Crystal; Space group; System; Method; Remark; Result; lab value
beta-NaFeO2-type lithium selenoindate; -; -; r²SCANh; -; static dielectric constant 7.9; static permittivity = 8.5 (orthorhombic)
dirhodium trisulfate (Rh2(SO4)3); No. 148; -; HSE; -; formation energy -1.19 eV/atom; -
Cu3MgV4O14; No. 1; -; r²SCAN+U; -; "shear modulus 31 GPa; Young's modulus 82 GPa"; -
zinc gallium oxide (ZnGa2O4); No. 227; temperature: 300; Boltzmann equation in PET-OMat, on a structure that the potential relaxed and DFT didn't; -; "mean lattice thermal conductivity at 300 K by the Boltzmann equation in a learned potential 18.64 W/(m K); lattice thermal conductivity in its best direction at 300 K by the Boltzmann equation in a learned potential 18.64 W/(m K); lattice thermal conductivity in its worst direction at 300 K by the Boltzmann equation in a learned potential 18.64 W/(m K); ratio of the best direction's lattice thermal conductivity to the worst's at 300 K by the Boltzmann equation in a learned potential 1.00; mean lattice thermal conductivity with one isotope of each element at 300 K by the Boltzmann equation in a learned potential 18.90 W/(m K); mean width of the phonons, as a share of their frequency, at 300 K by the Boltzmann equation in a learned potential 1.70 %"; thermal conductivity = 22.1 W/(m K) (spinel, single crystal, 298 K)
Mn2FeGa; Imm2; -; r²SCAN; -; "largest atomic moment 3.33 μB; magnetisation 0.00 T; size of the spin polarisation at Fermi level 0.00 %"; Mn2FeGa (tetragonal Heusler (D0_22-type), I4/mmm): saturation moment per atom = 0.1775 μB (5 K, magnetometry)
α-Al2O3; R-3c; -; a photodiode's simulation (drift-diffusion, with HSE06's gap and AMSET on r²SCAN's bands); for evenly absorbed light, since the calculation absorbs none; "photodiode bandwidth 3.04 GHz; saturation current density 758.6 A/cm²"; -
KCdZn2(BO3)2F; No. 163; -; r²SCAN+rVV10; -; net magnetic moment 0.00 μB/atom; -
Fe2O(SO4)2; C2/m; -; r²SCAN+U; -; volume 11.9 Å³/atom; -
BaGeS3; No. 14; gap: HSE06, wavelength: 589, thickness: 500; r²SCAN with independent particles and HSE06's gap, at 589 nm; -; "refractive index at 589 nm, if that lies below the direct gap 2.30; birefringence at 589 nm, if that lies below the direct gap 0.145"; -
In3AlO6; No. 148; -; DD-RSH-CAM with spin-orbit coupling; -; calculated band gap 4.55 eV; -
YAgCr2O8; No. 82; -; r²SCAN+U; -; "density 4.94 g/cm³; energy above competing phases 7 meV/atom"; -
GeNb3S6; No. 193; -; phonons alone in r²SCAN, at 300 K; -; "mean free path of electrons at 300 K in r2SCAN, with any correction for spin-orbit coupling 4.1 nm; phonon-limited resistivity at 300 K in r2SCAN, with any correction for spin-orbit coupling 89.13 μΩ cm"; -
BaSe3; P-421m; temperature: 300; HSE; -; lattice thermal conductivity along c at 300 K by the Boltzmann equation in HSE06 0.80 W/(m K); thermal conductivity = 1.07 W/(m K) (polycrystal, 295 K, total thermal conductivity of a semiconductor)
EuTm2O4; No. 62; -; r²SCAN; -; bulk modulus 134 GPa; -
(100)-oriented TiTa4Nb4 surface; No. 139; -; r²SCAN; -; surface energy 2.32 J/m2; -
MgFeCr4O8; No. 216; -; r²SCAN+U; -; calculated least direct gap 2.07 eV; -
Fe9Co2; C2/m; -; r²SCAN; -; bulk modulus 186 GPa; -
Cs2In2(Te4O10)(TeO3)2; P-1; -; r²SCAN; -; formation energy -1.40 eV/atom; -
(51-1)-oriented Fe2Ni8Ge surface; No. 12; -; r²SCAN; -; work function 4.94 eV; -
Ti8N5; No. 166; -; r²SCAN; -; "density 5.04 g/cm³; energy above competing phases 25 meV/atom; cohesive energy 6.32 eV/atom; states at Fermi level 0.61 per eV per atom"; -
Gd2ZrO5; Cmcm; -; HSE; -; "calculated least direct gap 5.59 eV; calculated band gap with spin-orbit coupling 5.46 eV"; -
(110)-oriented PbPr2Se4 surface; No. 122; -; r²SCAN; -; surface energy 0.54 J/m2; -
(102)-oriented AgCuZnSiTe4 surface; No. 82; -; r²SCAN; -; surface energy 0.33 J/m2; -
ScCuSi; P-62m; -; r²SCAN; -; formation energy -0.70 eV/atom; -
ThHf2N4; No. 63; -; HSE; -; net magnetic moment 0.00 μB/atom; -
TaAu3; No. 139; -; r²SCAN; -; "width of the hyperbolic range of photon energy 0.00 eV; chroma C* 6.9; lightness L* 75; redness a* 1; yellowness b* 7; least plasma energy over polarisations 4.31 eV"; -
(10-10)-oriented NiAs-type titanium monosulphide surface; -; -; GGA-PBEsol; -; work function 4.02 eV; -
Cd3O(OH)4; No. 164; -; r²SCAN; -; electronic permittivity 3.68; -
Zn2Si2SbAs3; No. 5; temperature: 300; GGA-PBEsol; -; lattice thermal conductivity along c at 300 K by the Boltzmann equation in PBEsol 15.02 W/(m K); -
(11-22)-oriented benitoite-type BaSi4O9 surface; -; -; r²SCAN; -; ionization energy 6.69 eV; -
Ho3O2Se; No. 164; spin-orbit: if heavy; r²SCAN; -; "logarithmic mean energy of the phonons that couple in r2SCAN, with any correction for spin-orbit coupling 15.1 meV; London penetration depth without defects in r2SCAN, with any correction for spin-orbit coupling 65 nm; coherence length without defects in r2SCAN, with any correction for spin-orbit coupling 62 nm; spread of the superconducting gap over the Fermi surface in r2SCAN, with any correction for spin-orbit coupling 45 %; product of λ and the phonons' mean square energy in r2SCAN, with any correction for spin-orbit coupling 408 meV²"; -
TlNbO4; No. 13; -; HSE; -; "lattice thermal conductivity along a at 300 K by the Boltzmann equation in HSE06 4.87 W/(m K); lattice thermal conductivity along b at 300 K by the Boltzmann equation in HSE06 3.04 W/(m K); lattice thermal conductivity along c at 300 K by the Boltzmann equation in HSE06 6.54 W/(m K); free path beyond which half of the heat is carried at 300 K by the Boltzmann equation in HSE06 15.3 nm; mean lattice thermal conductivity with one isotope of each element at 300 K by the Boltzmann equation in HSE06 4.83 W/(m K); share of the heat-carrying phonons' scattering that is by four-phonon collisions at 300 K by the Boltzmann equation in HSE06 6.2 %"; -